{"formula": "BaTiO3 (barium metatitanate)", "sg": "Pm, monoclinic", "xc": "HSE", "computed max. energy gap near EF [eV]": 3.238, "computed gap between the highest occupied and lowest unoccupied levels [eV]": 3.238, "lab value": "BaTiO3 (perovskite, P4mm): band gap = 3.3 eV (approximate)"}
{"formula": "gray antimony (Sb)", "case": "(0001) surface plane, film thickness 18.4 Å", "xc": "LDA", "work function Φ [eV]": 4.56, "lab value": "Sb (rhombohedral, R-3m): work function = 4.55 eV"}
{"formula": "ThTe2I2", "sg": "C2/m", "case": "sheet, 3 layers", "xc": "HSE", "computed direct gap Eg,dir [eV]": 1.718}
{"formula": "3R-molybdenum(IV) selenide", "xc": "r²SCAN+rVV10", "remark": "doubtful: it includes the strain energy of another functional's geometry", "ΔEf [eV atom⁻¹]": -0.74, "lab value": "MoSe2 (P63/mmc): formation enthalpy = -234.2 kJ/mol (powder, 298.15 K, fluorine-combustion calorimetry)"}